Relaxed structures from a DFT study of H on As's site in InAs (F-43m); neutral, H relaxed off the site, like an interstitial beside a vacancy

They can include metastable forms, forms that only their symmetry keeps from distorting, and reference structures, such as a clean host or a free molecule. Many lattices were held, and may come from another functional.

A supercell with the defect (31 As, 1 H and 32 In atoms), relaxed in r2SCAN:
64
Lattice="0 12.2627 0 -12.2627 0 0 0 0 12.2627" pbc="T T T"
In -6.177 6.1 0.047
In -3.041 9.236 0.048
In -3.016 3.095 0.097
In -0.034 6.078 0.098
In -9.183 9.261 0.097
In -6.2 12.245 0.097
H -10.739 1.535 0.172
As -7.806 4.47 1.485
As -1.41 10.866 1.485
As -4.606 1.536 1.553
As -10.738 7.668 1.554
As -4.609 7.669 1.574
As -1.329 4.39 1.692
As -7.887 10.948 1.692
In -3.028 0.023 3.065
In -9.624 0.421 3.148
In -11.852 2.649 3.146
In -6.185 3.049 3.063
In -9.225 6.09 3.065
In -2.999 6.058 3.052
In -12.253 9.245 3.064
In -6.219 9.279 3.053
As -1.518 1.521 4.641
As -7.698 1.555 4.64
As -10.723 4.578 4.64
As -4.627 4.599 4.57
As -7.678 7.652 4.571
As -1.54 7.687 4.569
As -4.591 10.739 4.57
As -10.759 10.758 4.641
In -3.083 3.083 6.11
In -6.129 6.149 6.126
In -0.021 6.144 6.109
In -9.196 9.195 6.112
In -3.091 9.188 6.126
In -6.133 12.258 6.112
In -9.156 3.122 6.204
In -0.063 12.215 6.205
As -1.576 4.637 7.645
As -7.637 10.699 7.645
As -10.74 1.536 7.661
As -4.607 1.538 7.662
As -7.629 4.648 7.734
As -10.74 7.668 7.661
As -4.608 7.667 7.687
As -1.589 10.688 7.734
In -0.032 3.092 9.141
In -9.183 12.243 9.141
In -6.091 3.087 9.232
In -3.082 6.143 9.239
In -9.189 6.185 9.232
In -6.132 9.191 9.239
In -0.028 9.151 9.23
In -3.125 12.249 9.233
As -7.635 1.481 10.692
As -1.582 1.593 10.692
As -10.796 4.643 10.693
As -10.684 10.694 10.691
As -4.577 4.6 10.805
As -1.54 7.638 10.805
As -7.678 7.7 10.806
As -4.64 10.737 10.806
In -12.158 0.118 12.063
In -9.321 2.956 12.064

A supercell with the defect (107 As, 1 H and 108 In atoms), relaxed in r2SCAN:
216
Lattice="0 18.3941 0 -18.3941 0 0 0 0 18.3941" pbc="T T T"
In -6.123 0.008 0.011
In -9.206 3.058 0.011
In -12.351 6.043 0.011
In -6.11 6.129 0.018
In -15.336 9.189 0.011
In -9.215 9.179 0.018
In -3.063 9.176 0.018
In -18.386 12.271 0.011
In -12.266 12.284 0.018
In -6.113 12.281 0.018
In -9.218 15.332 0.018
In -2.977 15.417 0.011
H -16.861 1.533 0.15
In -3.001 3.089 0.063
In -0.023 6.067 0.063
In -15.305 15.393 0.063
In -12.327 18.371 0.063
As -10.754 1.533 1.535
As -4.575 1.532 1.535
As -13.955 4.439 1.478
As -7.662 4.592 1.534
As -16.861 7.64 1.535
As -10.781 7.613 1.514
As -13.802 10.732 1.534
As -7.664 10.73 1.541
As -1.527 10.728 1.534
As -16.862 13.819 1.535
As -4.547 13.847 1.514
As -7.666 16.867 1.534
As -1.374 17.021 1.478
As -4.526 7.591 1.569
As -10.803 13.868 1.569
As -1.29 4.355 1.654
As -14.039 17.104 1.654
In -9.206 0.01 3.061
In -3.008 0.024 3.063
In -15.76 0.432 3.124
In -17.962 2.634 3.124
In -12.321 3.042 3.063
In -6.122 3.056 3.061
In -2.931 5.997 3.053
In -15.352 6.074 3.063
In -9.212 6.122 3.055
In -18.384 9.188 3.061
In -12.272 9.183 3.055
In -6.103 9.169 3.054
In -15.338 12.272 3.061
In -9.225 12.291 3.054
In -3.056 12.278 3.055
In -6.117 15.338 3.055
In -18.37 15.387 3.063
In -12.397 15.463 3.053
As -13.831 1.54 4.629
As -7.664 1.533 4.593
As -1.498 1.525 4.629
As -16.854 4.563 4.629
As -10.762 4.59 4.571
As -4.578 4.584 4.588
As -13.805 7.632 4.571
As -1.518 7.644 4.588
As -7.669 7.659 4.581
As -16.861 10.73 4.593
As -10.735 10.725 4.581
As -4.594 10.734 4.581
As -13.811 13.816 4.588
As -7.66 13.8 4.581
As -1.524 13.828 4.571
As -16.869 16.896 4.629
As -10.75 16.876 4.588
As -4.567 16.87 4.571
In -12.28 0 6.132
In -9.215 3.068 6.108
In -3.049 3.066 6.132
In -12.26 6.134 6.127
In -6.123 6.129 6.107
In 0 6.114 6.132
In -15.326 9.18 6.108
In -9.194 9.2 6.12
In -3.063 9.189 6.107
In -12.265 12.271 6.107
In -6.134 12.26 6.12
In -0.002 12.281 6.108
In -15.328 15.346 6.132
In -9.205 15.331 6.107
In -3.068 15.326 6.127
In -6.114 18.392 6.108
In -15.283 3.111 6.19
In -0.045 18.349 6.19
As -7.67 4.6 7.638
As -4.602 7.667 7.649
As -13.794 10.724 7.638
As -1.534 10.735 7.638
As -10.727 13.792 7.649
As -7.659 16.86 7.638
As -16.861 1.533 7.66
As -10.735 1.537 7.658
As -4.594 1.528 7.658
As -13.762 4.632 7.719
As -1.533 4.599 7.678
As -16.857 7.659 7.658
As -10.725 7.669 7.657
As -7.664 10.73 7.659
As -16.866 13.8 7.658
As -4.604 13.791 7.657
As -1.567 16.828 7.719
As -13.795 16.861 7.678
In -15.336 0.007 9.195
In -9.188 0.001 9.175
In -18.387 3.059 9.195
In -12.237 3.072 9.22
In -6.141 3.065 9.175
In -9.19 6.133 9.188
In -3.073 6.139 9.192
In -15.322 6.157 9.22
In -12.261 9.204 9.188
In -6.131 9.197 9.193
In 0.001 9.207 9.175
In -15.329 12.254 9.175
In -9.198 12.264 9.193
In -3.067 12.256 9.188
In -12.255 15.321 9.192
In -6.138 15.327 9.188
In -0.006 15.303 9.22
In -3.091 18.388 9.22
As -13.787 1.531 10.727
As -7.664 1.533 10.724
As -1.541 1.534 10.727
As -16.863 4.607 10.727
As -10.705 4.607 10.748
As -4.62 4.606 10.714
As -13.788 7.689 10.748
As -7.663 7.665 10.731
As -1.541 7.685 10.714
As -16.861 10.73 10.724
As -10.729 10.731 10.731
As -4.6 10.728 10.731
As -13.788 13.774 10.714
As -7.666 13.794 10.731
As -1.541 13.771 10.748
As -16.86 16.853 10.727
As -10.709 16.853 10.714
As -4.624 16.853 10.748
In -15.326 3.068 12.247
In -3.087 3.071 12.238
In -0.005 6.153 12.238
In -15.323 15.307 12.238
In -12.241 18.389 12.238
In -0.003 18.392 12.247
In -9.173 3.07 12.278
In -12.249 6.145 12.265
In -6.135 6.133 12.272
In -15.324 9.221 12.278
In -9.195 9.199 12.265
In -3.067 9.201 12.272
In -0.004 12.239 12.278
In -12.261 12.259 12.272
In -6.133 12.261 12.265
In -9.193 15.327 12.272
In -3.079 15.315 12.265
In -6.155 18.39 12.278
As -1.564 4.629 13.749
As -13.765 16.83 13.749
As -16.861 1.533 13.772
As -10.719 1.523 13.79
As -4.61 1.542 13.79
As -13.792 4.602 13.779
As -7.651 4.6 13.827
As -16.871 7.675 13.79
As -10.723 7.671 13.813
As -4.6 7.666 13.807
As -13.794 10.743 13.827
As -7.664 10.73 13.804
As -1.535 10.716 13.827
As -16.852 13.784 13.79
As -10.728 13.794 13.807
As -4.606 13.789 13.813
As -7.678 16.859 13.827
As -1.537 16.857 13.779
In -0.028 3.094 15.248
In -15.3 18.366 15.248
In -12.245 3.079 15.301
In -15.316 6.149 15.301
In -3.067 6.133 15.341
In -6.133 9.199 15.342
In -9.195 12.261 15.342
In -12.261 15.327 15.341
In -0.013 15.311 15.301
In -3.083 18.382 15.301
In -6.111 3.068 15.363
In -9.195 6.136 15.351
In -12.258 9.199 15.351
In -0.002 9.177 15.363
In -15.326 12.283 15.363
In -3.07 12.261 15.351
In -6.133 15.324 15.351
In -9.217 18.392 15.363
As -13.762 1.479 16.792
As -1.567 1.586 16.792
As -16.915 4.633 16.792
As -16.808 16.827 16.792
As -7.664 1.533 16.875
As -10.74 4.59 16.871
As -4.562 4.589 16.9
As -1.524 7.628 16.9
As -13.804 7.654 16.871
As -7.656 7.662 16.885
As -16.861 10.73 16.875
As -10.732 10.738 16.885
As -4.596 10.721 16.885
As -13.805 13.832 16.9
As -7.673 13.798 16.885
As -1.525 13.806 16.871
As -10.766 16.87 16.9
As -4.588 16.869 16.871
In -18.271 0.123 18.166
In -15.451 2.943 18.166

A supercell with the defect (31 As, 1 H and 32 In atoms), relaxed in HSE06 with r2SCAN's correction to the forces for the k-mesh:
64
Lattice="0 12.2189 0 -12.2189 0 0 0 0 12.2189" pbc="T T T"
In -6.143 6.076 0.028
In -3.023 9.196 0.028
H -10.691 1.528 0.15
In -2.997 3.079 0.079
In -0.025 6.051 0.079
In -9.14 9.222 0.079
In -6.168 12.194 0.079
As -4.581 1.528 1.528
As -7.765 4.454 1.461
As -10.691 7.637 1.528
As -1.398 10.82 1.461
As -4.581 7.637 1.55
As -1.316 4.372 1.666
As -7.847 10.903 1.666
In -3.013 0.017 3.035
In -6.152 3.036 3.035
In -2.978 6.032 3.025
In -9.183 6.066 3.035
In -12.201 9.206 3.035
In -6.187 9.241 3.025
In -9.581 0.416 3.134
In -11.803 2.637 3.134
As -4.598 4.579 4.537
As -7.64 7.621 4.537
As -1.523 7.654 4.537
As -4.565 10.696 4.537
As -7.657 1.549 4.606
As -1.506 1.506 4.606
As -10.669 4.562 4.606
As -10.712 10.713 4.606
In -3.062 3.063 6.073
In -6.097 6.122 6.087
In -0.01 6.116 6.073
In -9.155 9.156 6.073
In -3.068 9.15 6.087
In -6.103 12.209 6.073
In -9.113 3.106 6.164
In -0.053 12.166 6.164
As -10.691 1.528 7.613
As -4.581 1.528 7.616
As -1.561 4.617 7.599
As -10.691 7.637 7.616
As -4.581 7.637 7.64
As -7.602 10.658 7.599
As -7.591 4.628 7.687
As -1.572 10.647 7.687
In -0.023 3.077 9.09
In -9.142 12.196 9.09
In -6.061 3.071 9.18
In -3.063 6.117 9.188
In -9.148 6.158 9.18
In -0.017 9.114 9.18
In -6.102 9.156 9.188
In -3.104 12.201 9.18
As -7.597 1.47 10.634
As -1.566 1.586 10.634
As -10.748 4.622 10.634
As -10.633 10.653 10.634
As -4.551 4.579 10.746
As -1.523 7.607 10.746
As -7.64 7.668 10.746
As -4.612 10.696 10.746
In -12.112 0.106 11.994
In -9.272 2.947 11.994

A supercell with the defect (31 As, 1 H and 32 In atoms), relaxed in PBEsol with r2SCAN's correction to the forces for the k-mesh:
64
Lattice="0 12.2452 0 -12.2452 0 0 0 0 12.2452" pbc="T T T"
In -6.157 6.088 0.031
In -3.028 9.217 0.031
In -2.999 3.087 0.081
In -0.027 6.059 0.081
In -9.158 9.246 0.081
In -6.186 12.218 0.081
H -10.714 1.531 0.201
As -4.591 1.531 1.529
As -7.782 4.463 1.463
As -10.714 7.654 1.529
As -1.401 10.844 1.463
As -4.591 7.654 1.553
As -1.313 4.375 1.68
As -7.87 10.932 1.68
In -3.017 0.018 3.039
In -6.168 3.042 3.039
In -2.985 6.045 3.031
In -9.203 6.078 3.039
In -12.227 9.228 3.039
In -6.2 9.26 3.031
In -9.606 0.421 3.106
In -11.824 2.639 3.106
As -4.61 4.588 4.544
As -7.657 7.635 4.544
As -1.526 7.672 4.544
As -4.573 10.719 4.544
As -7.681 1.544 4.605
As -1.502 1.518 4.605
As -10.701 4.565 4.605
As -10.727 10.743 4.605
In -3.068 3.073 6.083
In -6.111 6.135 6.099
In -0.012 6.128 6.083
In -9.173 9.177 6.083
In -3.074 9.171 6.099
In -6.117 12.233 6.083
In -9.134 3.111 6.169
In -0.051 12.194 6.169
As -10.714 1.531 7.624
As -4.591 1.531 7.631
As -1.563 4.626 7.617
As -10.714 7.654 7.631
As -7.619 10.682 7.617
As -7.609 4.636 7.702
As -4.591 7.654 7.655
As -1.574 10.672 7.702
In -0.02 3.08 9.113
In -9.165 12.225 9.113
In -6.075 3.079 9.202
In -3.07 6.131 9.208
In -9.166 6.171 9.202
In -0.019 9.135 9.202
In -6.115 9.175 9.208
In -3.11 12.226 9.202
As -7.615 1.477 10.662
As -1.567 1.586 10.662
As -10.768 4.63 10.662
As -10.66 10.678 10.662
As -4.559 4.589 10.772
As -1.527 7.622 10.772
As -7.656 7.686 10.772
As -4.624 10.718 10.772
In -12.127 0.118 12.051
In -9.303 2.942 12.051
